crystal & space group & system & experiment & theory & cell volume per atom [Å^3/atom] \\
\hline
Li₂CdSiO₄ & C2/m & -1.2% biaxial strain in the (001) plane & unstrained Li2CdSiO4 (Pnma): volume 11.11 Å³/atom (diffraction) & PET-OMAD-S (machine-learned potential) & 9.4 \\
La5AlO9 & P3m1 & - & - & GGA-PBE & 15.5 \\
wurtzite InP & P63mc & at 3 GPa & InP (F-43m) at ambient pressure: volume 25.03 Å³/atom (diffraction) & r²SCAN & 24.7 \\
P2TeO8 & Pnnm & +3% biaxial strain in the (001) plane & - & PET-OMAD-S (machine-learned potential) & 13.5 \\